DFT results

1. Ag₂In₃ (No. 164), (101̄0) face, t_film = 8.1 Å: vdW-DF-cx (remark: doubtful) N(E) within ~0.2 eV of E_F 0.331 states/eV per atom
2. TiNbO4 (I-4m2), (100) surface, 5.9 Å film: BLYP N(E) within ~0.2 eV of E_F 0.344 states/eV per atom, largest local magnetic moment (spin contribution) 0.287 μ_B
3. A15 Ta₃Sb: PBE Hill-averaged Poisson ratio 0.307, longitudinal acoustic velocity (polycrystalline average) 4.493 km/s, polycrystalline shear wave velocity 2.371 km/s, Debye characteristic temperature from elastic data 297.8 K
4. CaCd₂Sb₂ (No. 164), (101̄1) face, t_film = 14.2 Å: optB86b-vdW electron affinity 4.1 eV
5. TlGaSeTe (No. 127), (100) face, t_film = 8.5 Å: PW91 ionization potential 5.5 eV
6. Cu₂InAlSe₄ (No. 164), (112̄0) face, t_film = 5.9 Å: LDA electron affinity 4.6 eV
7. Sn3CSi12 (I-4m2): PBE (remark: doubtful: it includes the strain energy of another functional's geometry) E_f 0.3 eV per atom
8. Ru₃Ga (No. 139), (100) face, t_film = 5.6 Å: r2SCAN work function Φ 4.8 eV
9. BeCl₂ (No. 15), Br substituting for Cl, 1 out of 20: r2SCAN+D3(BJ) substitution energy 0.5 eV
10. YCBr (No. 12), two-dimensional structure, 1L nanosheet: optB86b-vdW N(E) within ~0.2 eV of E_F 0.268 states/eV per atom
11. Sc4O3SeS2 (C2): r2SCAN E_f -2.7 eV per atom
12. PdNiSi₂ (No. 4), (100) face, t_film = 13.5 Å: PBEsol calculated VBM–CBM gap 0.0 eV
13. CdZnO₂ (No. 156), F substituting for O (next to 4 Zn), 1 out of 16: SevenNet-0 (machine-learned potential) substitution energy -0.8 eV
14. RuRh₃ (No. 221): r2SCAN N(E) within ~0.4 eV of E_F 1.211 states/eV per atom, G_Hill 180.6 GPa, polycrystalline Young's modulus (Hill) 450.4 GPa, alloy formation energy referenced to the Fm3̄m phases of ruthenium and rhodium 9.599 meV per atom, Hill-averaged Poisson ratio 0.247, longitudinal acoustic velocity (polycrystalline average) 6.569 km/s
15. PdPtSn8 (C222), (100) surface, 6.4 Å film: PBEsol work function Φ 4.1 eV
16. Rb2IrF6 (P-3m1): PBE unit-cell edge length a 6.086 Å, lattice parameter c 4.971 Å [observed: a = 5.972, c = 4.794 Å (296 K, diffraction)]